## BiTeF (space group P63mc)
r2SCAN results
average volume per atom: 27.9 Å^3/atom

## HfNb4 (space group R-3m, no. 166)
BLYP results
average volume per atom: 19.6 Å^3/atom

## CuZnIn (space group F-43m)
PBEsol results
average volume per atom: 17.7 Å^3/atom

## LiLaNCl (space group R3m, no. 160)
PET-OMAD-S+D3(BJ) (machine-learned potential) results
average volume per atom: 19.1 Å^3/atom

## CsKSe (space group P4/nmm, no. 129)
HSE06 results
average volume per atom: 40.5 Å^3/atom

## CaCdGa3 (space group F222, no. 22)
PBEsol results
average volume per atom: 20.4 Å^3/atom

## Ca2InGaN2 (space group P4mm, no. 99), under 9 GPa pressure
HSE06 results
average volume per atom: 15.6 Å^3/atom

## NbAgCo3Ni (space group R3m, no. 160), biaxially strained by +1.5% in the (0001) plane
r2SCAN results
average volume per atom: 13.0 Å^3/atom

## Li2BaBiP (space group I4mm, no. 107)
PET-OMat-S (machine-learned potential) results
average volume per atom: 24.9 Å^3/atom

## rock-salt InP (space group Fm-3m), +1% biaxial strain in the (110) plane
HSE06 results
average volume per atom: 20.8 Å^3/atom
measured: unstrained InP (F-43m): volume = 25.03 Å³/atom (diffraction)

## Ti3C2Ge (space group P63/mmc, no. 194)
SevenNet-l3i5 (machine-learned potential) results
average volume per atom: 12.4 Å^3/atom

## Zr3S3SeTe2 (space group Cm, no. 8)
rVV10 results
average volume per atom: 26.8 Å^3/atom

## PbSnTe2 (space group Pmmn)
r2SCAN results
average volume per atom: 33.6 Å^3/atom

## SrZnAsI (space group R-3m, no. 166)
r²SCAN+D3(BJ) results
average volume per atom: 29.5 Å^3/atom

## Ni2AlGe (space group P4/mmm)
PBEsol results
average volume per atom: 11.9 Å^3/atom

## PdGa (space group Pm-3m, no. 221)
WC results
average volume per atom: 14.5 Å^3/atom
measured: PdGa (P213): volume = 14.68 Å³/atom (295 K, diffraction)

## L-Mg2NF
r2SCAN results
average volume per atom: 10.9 Å^3/atom
measured: volume = 11.00 Å³/atom (diffraction)

## HfPtPd2 (space group P4/mmm, no. 123)
vdW-DF2 results
average volume per atom: 17.6 Å^3/atom

## YVS4 (space group P-1, no. 2)
r²SCAN+D3(BJ)-ATM+SOC results
average volume per atom: 24.6 Å^3/atom

## BaSr4Te5 (space group C2/m, no. 12)
PBEsol+D3 results
average volume per atom: 36.6 Å^3/atom

## YScSi (space group P4/nmm, no. 129)
mBEEF results
average volume per atom: 23.0 Å^3/atom

## CsRbAlInO4 (space group P2/m)
r2SCAN results
average volume per atom: 14.8 Å^3/atom

## rhombohedral graphite (carbon) (space group R-3m, no. 166), biaxially strained by -2.4% in the (0001) plane
GFN1-xTB (tight binding) results
average volume per atom: 8.2 Å^3/atom
measured: unstrained C (R-3m): volume = 8.74 Å³/atom (diffraction)

## Li3Tl (space group Fm-3m, no. 225)
MS1 results
average volume per atom: 17.8 Å^3/atom
measured: volume = 18.55 Å³/atom (diffraction)

## Ba3SnS4 (space group Pmm2, no. 25), under 6 GPa pressure
HSE06 results
average volume per atom: 26.8 Å^3/atom

## MgTiRhTl (space group F-43m, no. 216)
PET-OMAD-S (machine-learned potential) results
average volume per atom: 16.7 Å^3/atom

## In6WO12 (space group R-3)
PBEsol results
average volume per atom: 12.3 Å^3/atom
measured: volume = 12.19 Å³/atom (diffraction)

## Ba3GaO (space group Pm-3m, no. 221)
LDA results
average volume per atom: 30.0 Å^3/atom

## InAl3Sb2P2 (space group P3m1, no. 156)
LDA results
average volume per atom: 25.2 Å^3/atom

## Nowotny–Juza lithium zinc phosphide
PBEsol results
average volume per atom: 15.1 Å^3/atom
measured: volume = 16.08 Å³/atom (diffraction)

## ScZrIn (space group I4mm)
PBEsol results
average volume per atom: 22.1 Å^3/atom

## NaCaAs (space group F-43m, no. 216)
MS0 results
average volume per atom: 27.7 Å^3/atom